PBEsol predicts that ZrWO5 (Pmn21) (+3.6% biaxial strain in the (010) plane, other dimensions held) has a hole mass (harmonic mean over directions) of 2.993 m_e, an energy relative to the unstrained cell of 39.14 meV/atom and a mean in-plane stress, positive in tension of 10.54 GPa.
PBE+D3 predicts that Cd₂ZnTe₃ (P3m1) has a volume of 32.7 Å³ per atom.
In the lab, MgZn3O4 (alloy, P63mc) shows a band gap of 3.83 eV (film, optical absorption). GW (G₀W₀@PBE) gives MgZn₃O₄ (P3m1) a calculated band gap of 2.65 eV.
MS2 gives Hf₄ZrN₅ (Immm) (biaxially strained by +1.5% in the (001) plane) a density of states within about 0.2 eV of the Fermi level of 0.292 states/eV per atom.